r2SCAN run on IrSiAs [Pmn21], (120) surface finished: specific surface energy = 1.66 J/m²
r2SCAN+U run on Ca7Mn8Si17O48 [P1, No. 1], Vac_Si^{×}, Si-rich limit finished: E_f = 1.66 eV
r2SCAN run on LiMg4Zn2AlTe8 [I-4m2] finished: net magnetic moment μ = 0.00 μB/atom
r2SCAN+rVV10 run on LiBi4S7 [C2/m, No. 12] finished: average volume per atom = 24.0 Å^3/atom
r2SCAN run on Na3AgMo2O8(01-12) surface [R-3m, No. 166] finished: IP = 5.40 eV
HSE06 run on β-MgMoO4 [C2/m] finished: calculated bandgap energy = 5.18 eV; vs observed: band gap = 4.97 eV (single crystal, optical absorption edge)
r2SCAN+rVV10 run on Na3TaSe4 [I-43m, No. 217] finished: average volume per atom = 25.3 Å^3/atom
HSE06 (on a learned potential's structures, which DFT didn't relax again where its forces were small, with any size correction from that potential's own relaxations, and in HSE06's lattice) run on Ba3AlTa2NbO12 [C2/m, No. 12], ion: Cu, by: interstitial, directions: 1 finished: HSE06 diffusion barrier for interstitial copper along the most favourable path = 3.03 eV
revTPSS run on LaGa2 [P6/mmm] finished: enthalpy of formation = -0.76 eV/atom; vs observed: formation enthalpy = -207.6 kJ/mol (298 K, direct synthesis calorimetry)
r2SCAN run on Mg13Hg4Al12 [I-43m, No. 217] finished: net magnetic moment μ = 0.00 μB/atom
r2SCAN+rVV10 run on Sc2TeO6 (scandium tellurate) [P321, No. 150] finished: enthalpy of formation = -2.76 eV/atom
r2SCAN run on AgHfTe [P4/nmm] (remark: the magnetic order is undecided) finished: net magnetic moment μ = 0.12 μB/atom
r2SCAN run on Mn4Pd [Immm, No. 71] finished: largest atom-resolved magnetic moment = 3.94 μ_B, J_s = 0.00 T, magnitude of the spin polarization at the Fermi level = 0.00 %, energy of the lowest non-ferromagnetic order relative to the ferromagnetic state = -230 meV per magnetic atom
HSE06 run on KNaLa2V2O8 [P4/nmm] finished: calculated bandgap energy = 2.84 eV
HSE06+D3 run on ZrF2 (zirconium difluoride) [P63/mmc, No. 194] finished: calculated minimum vertical gap between the valence and conduction bands = 3.01 eV, calculated band gap with SOC = 2.41 eV, calculated density = 5.37 g cm⁻³, decomposition energy (negative if stable) = 286 meV/atom
r2SCAN run on Th3AsSe2(103) surface [Immm, No. 71] finished: molecular CO adsorption energy (DFT, r2SCAN) = -1.73 eV
a search for hops corrected in HSE06 (with a learned potential, which alone relaxed some or all structures) run on Ba3SrIn2Ta2O12 [Pn-3m, No. 224], ion: H, by: interstitial, directions: 3 finished: HSE06-calculated migration energy E_m for 3D diffusion of H_i = 0.55 eV
r2SCAN run on ScHf5N4 [C2/m, No. 12] finished: shear modulus G = 119 GPa, modulus of elasticity in tension = 298 GPa
a fit to the RPA's screening (on r2SCAN's bands) run on LaMoB4 [Pbam] finished: screening wave vector = 1.46 Å⁻¹
r2SCAN run on NaCaIr2O6 [Pmmn, No. 59] finished: average volume per atom = 11.3 Å^3/atom
r2SCAN run on Lu4Rh7Ge6(211) surface [Im-3m, No. 229] finished: vacuum work function = 3.99 eV
r2SCAN+U run on Ca3NiMnO6(11-20) surface [R-3c, No. 167] finished: E_ads (CO, metal/metalloid ion site) = -0.47 eV
revTPSS run on NbGeAs [P4/nmm, No. 129] finished: net magnetic moment μ = 0.00 μB/atom
r2SCAN run on K3Ag3Bi2 [R-3m] finished: ε_∞ (r2SCAN) = 9.02
r2SCAN run on Sc4Zr4C7 [I4/mmm, No. 139], He_i finished: E_b of one added He atom = -0.99 eV, excess volume of the cell with one added He atom over the pristine cell = 2.4 Å3, Δμ_tot of the cell upon incorporation of a single He atom = -1.03 μ_B
r2SCAN run on Rh2Ti2V2N3 [P-3m1, No. 164] finished: enthalpy of formation = -1.22 eV/atom
r2SCAN run on Sc6Nb3C8 [P1, No. 1] (remark: the magnetic order is undecided) finished: largest atom-resolved magnetic moment = 0.06 μ_B, J_s = 0.05 T, magnitude of the spin polarization at the Fermi level = 58 %
r2SCAN+U run on Li3Mn4O8 [P43212, No. 96] finished: shear modulus G = 63 GPa, modulus of elasticity in tension = 159 GPa
r2SCAN+rVV10 run on Cs6Li5AlAs2Te2Se2 [Ibam, No. 72] finished: average volume per atom = 30.4 Å^3/atom
r2SCAN+rVV10 run on GeS2 [P3221] finished: shear modulus G = 4 GPa, modulus of elasticity in tension = 9 GPa; vs observed: GeS2 (amorphous): shear modulus = 8.9 GPa, Young's modulus = 20 GPa
r2SCAN+rVV10 run on GeSeS [I41/acd] finished: shear modulus G = 11 GPa, modulus of elasticity in tension = 28 GPa
HSE06 run on Ge4Te3Se4 [P-1, No. 2] finished: calculated bandgap energy = 0.61 eV